Calculations on a sheet of VReS4 (-1% biaxial strain in its plane) with DFT-r2SCAN yield a mean distance to the nearest neighbour of 2.338 Å, a height between the outermost atoms of 3.057 Å, a shortest distance from V to its first shell of neighbours of 2.330 Å and a longest distance from V to its first shell of neighbours of 2.339 Å.
Calculations on monoclinic Sc3Al2BN6 (space group Cm) with optB88-vdW yield a computed smallest direct gap of 2.518 eV.
Calculations on monoclinic Fe2Ni intermetallic (space group C2/m) (+1% (001) biaxial strain) with MACE-MPA-0 (machine-learned potential) yield a volume of 11.6 Å³/atom.
Calculations on orthorhombic TaW4Nb3 intermetallic (space group Cmmm) with PET-MAD-S 1.6 (machine-learned potential) yield a volume of 17.0 Å³/atom.
Experimentally, MoO3 (Pnma) has a volume of 12.69 Å³/atom (diffraction). With DFT (LDA), we obtain for orthorhombic molybdenum oxide (MoO3) (space group Pna21) a volume of 12.9 Å³/atom.
Calculations on orthorhombic In2AlAsSb2 (space group Imm2) (biaxially strained by +3.6% in the (100) plane, cell otherwise fixed) with DFT (LDA) yield an energy relative to the unstrained cell of 26.11 meV/atom and a mean in-plane stress, positive in tension of 3.890 GPa.
As measured, CoS2 (Pa-3) has a saturation moment per atom of 0.293 μB (pyrite). Calculations on cubic cobalt sulfide (CoS2) (space group Pa-3) with DFT-r2SCAN yield a net moment of 0.33 μB/atom.
With DFT-PBEsol, we obtain for Sc2InGa3N6 (space group P31m) a volume of 13.0 Å³/atom.
In the lab, KBe2BO3F2 (R32) shows a volume of 11.78 Å³/atom (diffraction). With SevenNet-0 (machine-learned potential), we obtain for rhombohedral KBe2BO3F2 (space group R32) (input symmetry: R32, No. 155) a volume of 12.3 Å³/atom.
Calculations on an atomically thin sheet of tungsten telluride (WTe2) with DFT-HSE06 yield a computed band gap of 1.67 eV.
With WC, we obtain for rhombohedral scandium indium aluminum oxide (ScInAl2O6) (space group R3) (under uniaxial strain of -3% in the [0001] direction) a hole mass (harmonic mean over directions) of 0.933 m_e.
With DFT-PBEsol, we obtain for cubic perovskite CsCdF3 a mean electron mass of 0.40 m_e.
With DFT-PBEsol, we obtain for orthorhombic Ti2Ta2Si3Ge (space group Pmm2) a lattice constant a of 3.466 Å, a lattice constant b of 7.641 Å, a lattice constant c of 4.620 Å, a density of 8.340 g/cm³, a mean distance to the nearest neighbour of 2.575 Å and a shortest distance from Si to its first shell of neighbours of 2.548 Å.
With DFT-PBEsol, we obtain for orthorhombic hafnium niobium titanium carbide (Hf2NbTi2C5) (space group Imm2) a density of states within about 0.2 eV of the Fermi level of 0.221 states/eV per atom.
Calculations on rhombohedral zinc tin oxide (ZnSnO3) (space group R32) (at p = 5 GPa) with DFT-r2SCAN yield a hole mass (harmonic mean over directions) of 1.608 m_e.
With PET-MAD-S 1.6+D3(BJ) (machine-learned potential), we obtain for PbSrTi2O6 (space group Fm-3m) (+2% uniaxial strain along [001], other dimensions held) an energy relative to the unstrained cell of 4.503 meV/atom and a uniaxial stress, positive in tension of 5.853 GPa.
Calculations on tetragonal tungsten nitride (WN) (space group I4/mmm) with LDA (VWN) yield a density of states within about 0.2 eV of the Fermi level of 0.403 states/eV per atom and a mean Fermi velocity of 3.832 10⁵ m/s.
Calculations on monoclinic aluminum tantalum oxide (AlTaO4) (space group C2/m) (-1% (001) biaxial strain) with DFT-PBEsol yield a computed band gap of 4.06 eV.
Calculations on orthorhombic W2Mo3 intermetallic (space group Fmmm) with DFT-PBEsol yield a lattice constant a of 3.140 Å, a lattice constant b of 4.442 Å, a lattice constant c of 22.24 Å, a density of 14.04 g/cm³ and a mean distance to the nearest neighbour of 2.715 Å.
With MACE-MPA-0 (machine-learned potential), we obtain for orthorhombic titanium molybdenum silicide (TiMoSi2) (space group Pmm2) (remark: doubtful: it relaxed to a cell whose proportions differ from the given one's by over 8%) a bulk modulus of 175 GPa.
Calculations on orthorhombic indium silver sulfide (InAgS) (space group Cmme) with DFT-PBE yield an energy of formation of -0.05 eV/atom.
Experiment gives unstrained PbS (Fm-3m) a band gap of 0.41 eV (bulk). Calculations on cubic lead sulfide (PbS) (space group Fm-3m) (keeping the PbSe lattice) with DFT-PBEsol yield a computed band gap of 0.53 eV.
With MACE-MPA-0 (machine-learned potential), we obtain for Cd2ZnSe3 (space group P3m1) a volume of 28.0 Å³/atom.
With DFT-PBEsol, we obtain for trigonal mercury cobalt oxide (HgCo5O6) (space group P3m1) (at p = 8 GPa) a density of states within about 0.4 eV of the Fermi level of 1.016 states/eV per atom, a spin polarisation near the Fermi level of -50.89 % and a largest spin moment on one atom of 2.208 μB.
With PET-OMAD-S (machine-learned potential), we obtain for CaC2-type LuC2 (remark: without LO-TO splitting) a top optical phonon of 1569 cm-1.
With LDA (VWN), we obtain for orthorhombic MnIr2Au intermetallic (space group Pmm2) (remark: not the ground state) a density of states within about 0.2 eV of the Fermi level of 1.031 states/eV per atom, a mean Fermi velocity of 2.615 10⁵ m/s, a spin polarisation near the Fermi level of -2.63 % and a largest spin moment on one atom of 3.235 μB.
Calculations on hcp Cu (space group P63/mmc) with vdW-DF yield a density of states within about 0.2 eV of the Fermi level of 0.319 states/eV per atom and a mean Fermi velocity of 10.62 10⁵ m/s.
Calculations on trigonal Pb3S2Se (space group P-3m1) with DFT (LDA) yield a computed band gap of 0.00 eV.
Calculations on In3As2Sb (space group P3m1) (+2.4% shear strain between [1-100] and [0001]) with PET-OMat-S (machine-learned potential) yield an energy relative to the unstrained cell of 1.077 meV/atom and a shear stress of 0.444 GPa.
With GLLB-SC, we obtain for tetragonal GeSiS4 (space group I-4) (remark: doubtful) a hole mass (harmonic mean over directions) of 0.704 m_e.
Calculations on monoclinic ZrSi2Ge3 (space group Cm) with PET-OMAD-S (machine-learned potential) yield a bulk modulus of 75 GPa.
With GFN1-xTB (tight binding), we obtain for orthorhombic WNb6 intermetallic (space group Fmmm) (under uniaxial strain of +2.4% in the [100] direction) an energy relative to the unstrained cell of 3.793 meV/atom and a uniaxial stress, positive in tension of 2.420 GPa.